GGA-PBEsol predicts that SnSi2N4 (space group P21/m) has a volume of 12.3 Å³ per atom.
SevenNet-0 (machine-learned potential) gives AlGaNAs (space group Pmm2) a volume of 16.4 Å³ per atom.
GGA-PBEsol predicts that ordered W$_{0.5}$Mo$_{0.5}$ (space group P2$_1$/m) has a volume of 15.5 Å³ per atom.
GGA-PBE gives HfRh$_3$ (space group Pm-3m) a volume of 15.4 Å³ per atom. Measurements on it find a volume of 14.96 Å³/atom (diffraction).
r²SCAN gives ZrHf$_2$GeO$_8$ (space group Pmm2) a volume of 19.2 Å³ per atom.
GGA-PBE gives ordered Mg$_{0.5}$Zn$_{0.5}$O (space group R-3m) a volume of 9.9 Å³ per atom.
r²SCAN predicts that 6H-zinc(II) sulfide has a volume of 19.6 Å³ per atom. When ZnS (10-layer polytype, P63mc) is measured, the volume is 19.76 Å³/atom (diffraction).
LDA gives SiGe7 (space group P-43m) a volume of 21.5 Å³ per atom.
MACE-MPA-0 (machine-learned potential) predicts that L10 NiFe has a volume of 11.4 Å³ per atom. In experiments on it, the volume is 11.49 Å³/atom (diffraction).
GGA-PBEsol gives GaB$_3$P$_4$ (space group P-43m) a volume of 13.5 Å³ per atom.
AM05 predicts that ordered Sn$_{0.375}$Si$_{0.625}$ (space group P1) has a volume of 25.3 Å³ per atom.
r²SCAN predicts that TaVN2 (space group Amm2) has a volume of 9.8 Å³ per atom.